DFT results

1. rhombohedral In2Se4Sn in R-3m, ordered R-3m structure with 40% unlike-atom pairs: r2SCAN+rVV10 mean atomic volume 26.0 Å3/atom
2. rhombohedral Mg7S5SeTe in R3m: r²SCAN theoretical band gap Eg 1.95 eV
3. monoclinic GaN4ScY2 in C2/m: GGA-PBEsol (remark: without LO-TO splitting) highest phonon wavenumber at q = 0 (without LO–TO splitting) 597 cm^-1
4. CuTi4Al5 in P4/mmm, +2.25% shear strain between [001] and [110]: DFT-LDA electronic DOS in a window of about ±0.2 eV centered on the Fermi energy 0.731 states/eV per atom, elastic strain energy 2.871 meV per atom, shear stress 2.779 GPa
5. tetragonal Ca5Cu4Pd in P4/mmm: HISS electronic DOS in a window of about ±0.2 eV centered on the Fermi energy 0.474 states/eV per atom
6. K2InBr4Cl in I4mm: HSE ΔHf -1.49 eV atom⁻¹
7. trigonal Br6CsMnSc in P312: r²SCAN max. atomic spin moment ms 4.515 μB
8. Cu2RhBr6 in R-3: rVV10 mean atomic volume 24.3 Å3/atom
9. Hf2Zr3N4 in P-3m1, at 6 GPa: r²SCAN relative volume change -2.462 %
10. CePt4In in F-43m, +1% biaxial strain in the (001) plane: GGA-PBEsol mean atomic volume 18.2 Å3/atom
11. orthorhombic Br4CdNa2 in Cmmm, under uniaxial strain of -2.25% in the [001] direction, other dimensions fixed: r²SCAN median energy of optical transitions 8.886 eV, elastic strain energy 2.154 meV per atom, uniaxial stress (tension positive) -0.948 GPa
12. hexagonal Cu5Hg in P-62m: r²SCAN electronic DOS in a window of about ±0.2 eV centered on the Fermi energy 0.275 states/eV per atom
13. NaSc2BiO6 in R3: GGA-PBEsol (remark: doubtful) hole effective mass mh* harmonically averaged over directions 4.665 m₀
14. triclinic C14H14N4O6 in P-1, pressure: 0.5 GPa: r2SCAN+D3(BJ) electron effective mass 4.00 m₀
15. BaTl2Se2O8 in R-3m: GGA-PBEsol C33 53.86 GPa, C44 12.26 GPa, νH 0.400
16. cubic Co2Zr in Fd-3m: optPBE-vdW lowest optical phonon frequency at Γ (imaginary shown as negative) 90.95 cm^-1
17. CsCl-type YSb in Pm-3m: DFT-LDA (remark: doubtful) mean magnitude of the group velocity on the Fermi surface 3.407 10⁵ m/s
18. cubic AuF6Zr in Fm-3m: SOGGA electronic DOS in a window of about ±0.2 eV centered on the Fermi energy 0.718 states/eV per atom
19. tetragonal Cl2CuO2Sr2 in I4/mmm, under uniaxial strain of +2% in the [110] direction: PBEsol+DMFT largest lasting magnetic moment of any d shell in the paramagnetic regime 0.823 μB, largest instantaneous d-shell moment m_inst 0.926 μB
20. orthorhombic Li2MgS4Si in Ama2: HSE03 (remark: doubtful: it includes the strain energy of another functional's geometry) E − E(I-42m ordering) 201.5 meV per atom
21. orthorhombic tridymite (O2Si) in C222_1, under uniaxial strain of -2% in the [100] direction: MS-B86bl mean atomic volume 15.6 Å3/atom [experiment: unstrained O2Si (C2221): volume = 15.08 Å³/atom (diffraction)]
22. rhombohedral BaGe2Pt in R-3m: BLYP electronic DOS in a window of about ±0.2 eV centered on the Fermi energy 0.384 states/eV per atom, mean magnitude of the group velocity on the Fermi surface 5.714 10⁵ m/s
23. face-centered cubic Ar, pressure: 3 GPa: HSE06+D3 lattice parameter a 4.861 Å, mass per unit volume 2.310 g cm⁻³, mean nearest-neighbour distance 3.437 Å, shortest Ar–neighbor distance in the first coordination shell 3.437 Å, distance from Ar to its farthest first-shell neighbor 3.437 Å, relative volume change -32.66 % [experiment: Ar (fcc, Fm-3m) at ambient pressure: a = 5.31 Å (lower-temperature entry of two), density = 1.77 g/cm³]
24. rhombohedral CNNbTa in R-3m, under uniaxial strain of +1.2% in the [0001] direction: GGA-PBEsol mean atomic volume 10.9 Å3/atom
25. orthorhombic Co4MgZnZr2 in Amm2: GGA-PBEsol mass per unit volume 7.713 g cm⁻³, mean nearest-neighbour distance 2.546 Å, lattice parameter a 4.310 Å, unit-cell parameter b 5.926 Å, c lattice constant 8.561 Å, mean distance between the zirconium site and the 14 closest atoms 2.796 Å
26. FeCo2Pt5Ni2 in P2/m: r²SCAN mean atomic volume 13.4 Å3/atom
27. monoclinic Br2Cr in C2/m: EV93 max. atomic spin moment ms 3.712 μB
28. Cu4I3Cl in P-43m, -0.5% biaxial strain in the (001) plane: PET-OMAD-S+D3(BJ) (machine-learned potential) mean atomic volume 23.3 Å3/atom
29. tetragonal Cu3IrSc4 in I4/mmm, ordered I4/mmm structure with 50% unlike-atom pairs: r²SCAN mass per unit volume 6.932 g cm⁻³, mean nearest-neighbour distance 2.788 Å, lattice parameter a 4.555 Å, c lattice constant 25.99 Å
30. monoclinic C16H8Br8GaS4Se8 in C2/c, under uniaxial strain of -0.5% in the [001] direction: rVV10 electronic DOS in a window of about ±0.4 eV centered on the Fermi energy 0.073 states/eV per atom
31. tetragonal F5K in I4_1/amd: GGA-PBEsol hole effective mass mh* harmonically averaged over directions 0.760 m₀
32. cubic AuCs2F6Rh in Fm-3m: PET-MAD-S 1.6 (machine-learned potential) ΔHf -2.09 eV atom⁻¹